Calculated properties

Q: What does PBEsol give for K2Be2AsSb in P-6m2?
A: The hole mass (harmonic mean over directions) is 0.307 m_e, the shear modulus (Hill average) is 27.14 GPa, the Young's modulus (Hill average) is 65.39 GPa, the elastic constant C11 is 108.2 GPa and the elastic constant C12 is 28.55 GPa.

Q: What does PBEsol give for Ga3PAs2 in No. 156 (-3% strain along the [1-100] axis, no transverse cell relaxation)?
A: The calculated smallest direct gap is 0.729 eV.

Task: estimate the PBEsol result for Li2AgIn in No. 216.
Answer: volume 17 Å³/atom
In experiments on Li2AgIn (F-43m), the volume is 17.74 Å³/atom (diffraction).

Q: What does GFN1-xTB (tight binding) give for hexagonal diamond Sn in P63/mmc?
A: The elastic constant C44 is 17.83 GPa.

Q: What does PBEsol give for TiNb in No. 65?
A: The volume is 17 Å³/atom.

Task: estimate the PBEsol result for HfZrO4 in No. 115 ([110] axis strained uniaxially by +1.6%) (remark: doubtful).
Answer: static dielectric constant 74
Experimentally, Hf0.5Zr0.5O2 (alloy, Pca21) has a static permittivity of 33.66 (at 100 kHz, 12 nm ALD ferroelectric film between TiN electrodes, annealed at 500 °C, from butterfly-shaped voltage sweep, capacitance-voltage).

Task: estimate the LDA result for VSnTe4 in No. 164.
Answer: density of states within about 0.2 eV of the Fermi level 0.762 states/eV per atom, spin polarisation near the Fermi level 54.47 % and largest spin moment on one atom 1.487 μB

Task: estimate the LDA result for SrCaZr2O6 in No. 123 (remark: doubtful).
Answer: hole mass (harmonic mean over directions) 1.242 m_e